formula, symmetry, system, functional, remark, result, experimental value
orthorhombic Pb2GaNbO6, Amm2, -, PBEsol, without LO-TO splitting, top optical phonon 702 cm⁻¹, -
tetragonal Ta2RuFe, P4/mmm, -, PBEsol, -, net moment 0.34 μB per atom, -
1T-hafnium disulphide, -, -, LDA, -, computed band gap 0.69 eV, band gap = 2.0 eV (1T layered)
tetragonal RuNiAl2, P4/mmm, (001) plane strained biaxially by -1.6%, PBE, -, "density of states within about 0.2 eV of the Fermi level 0.354 states/eV per atom; mean Fermi velocity 5.315 10⁵ m/s; energy relative to the unstrained cell 6.821 meV/atom; mean in-plane stress, positive in tension -5.324 GPa", -
Hf2Ta3N5, R-3m, -, MACE-MPA-0 (machine-learned potential), -, elastic constant C44 126.5 GPa; Poisson's ratio (Hill average) 0.390; longitudinal speed of sound in a polycrystal 5.396 km/s; transverse speed of sound in a polycrystal 2.290 km/s; elastic Debye temperature 344.6 K, -
trigonal Mo4S5Se3, P3m1, -, r2SCAN+D3(BJ), without LO-TO splitting, top optical phonon 466 cm⁻¹, -
Ta2Nb2AsP3, Pmm2, -1.2% uniaxial strain along [100], PET-OMat-S (machine-learned potential), -, volume 16.4 Å³ per atom, -
trigonal Sn3Si5, P3m1, -, PBEsol, -, volume 25.0 Å³ per atom, -